Calculated properties

Formula, Space group, Case, measured, Method, Remark, Result
berndtite (stannic sulfide), "P-3m1, #164", "N-for-S substitution, doped at 1 in 18, biaxially strained by +1.6% in the (0001) plane", -, SevenNet-l3i5 (machine-learned potential), doubtful: it includes the strain energy of another functional's geometry, energy of substitution 2.51 eV
rhombohedral LaZrBr2, "R3m, #160", -, -, vdW-DF-C09, -, density of states N(E) averaged over approximately E_F ± 0.2 eV 1.127 states/eV per atom; ⟨v_F⟩ 1.024 10⁵ m/s
Hf3ZnCo2Ga3, P-6, -, -, revPBE, -, density of states N(E) averaged over approximately E_F ± 0.4 eV 0.437 states/eV per atom
trigonal TiMoSe2Te2, "P3m1, #156", "neutral Se-on-Te antisite (next to 3 Mo), relative to the pure elements, supercell of 24 atoms", -, LDA, doubtful: it includes the strain energy of another functional's geometry, E_form -0.53 eV
orthorhombic MgCdHgTe3(010) slab, "Imm2, #44", 4.6 Å thick, -, HSE06@PBE, -, calculated direct band gap 2.380 eV
tetragonal LiBe2PbGe, "P4/nmm, #129", "Si-for-Ge substitution, 1 in every 6 substituted", -, GGA-PBE, -, energy of substitution -0.01 eV
orthorhombic iron monoboride(001) slab, "Cmcm, #63", 7.4 Å thick, -, GGA-PBE, -, density of states N(E) averaged over approximately E_F ± 0.2 eV 0.787 states/eV per atom; spin polarisation near the Fermi level -60.81 %; largest atomic spin magnetic moment 1.678 Bohr magnetons
sphalerite-type cadmium(II) telluride(110) slab, -, 11.4 Å thick, ionisation energy 5.8 eV ((110) face), LDA, -, ionization potential 5.37 eV
Pt4SeS7, P3m1, "sheet, 2 layers", -, PBE+D3(BJ), doubtful, conduction band minimum below the vacuum level 4.88 eV
NaNdS2, R-3m, "(11-20) surface, 4.1 Å film", -, PET-OMat-S (machine-learned potential), -, γ_surf 0.60 J m⁻²
tetragonal ordered Hf0.4Ti0.6N, "I4/mmm, #139", "neutral N vacancy defect (next to 5 Hf and 1 Ti), relative to the pure elements, supercell of 50 atoms", -, r2SCAN+D3(BJ)-ATM, doubtful: it includes the strain energy of another functional's geometry, E_form 3.66 eV
rhombohedral KInS2(11-20) slab, "R-3m, #166", 3.9 Å thick, -, PBE0@PBE, -, ionization potential 6.36 eV
Bi2O2Se, I4/mmm, "neutral Se interstitial, 25-atom cell, from the pure elements", -, GGA-PBEsol, -, E_form 2.31 eV
ScInN2, P3m1, "O substituting for N (next to 3 In and 1 Sc), under +3.6% of biaxial strain in the (0001) plane, 1 in 18", -, GGA-PBE, -, lattice constant a 3.694 Å; mean distance between the dopant and its 4 nearest neighbours 2.232 Å; relative change in volume per atom 0.768 %
As2Se3, -, "neutral As vacancy (6-fold site) in a sheet, 30-atom cell", -, LDA, -, vertical distance between the top and bottom atoms 5.502 Å; average outward displacement of the defect's nearest neighbors -0.147 Å; maximum host-atom displacement 0.864 Å
Hf2TiSe6, C2/m, "neutral Se interstitial, 27-atom cell", -, optB88-vdW, -, density of states N(E) averaged over approximately E_F ± 0.4 eV 0.131 states/eV per atom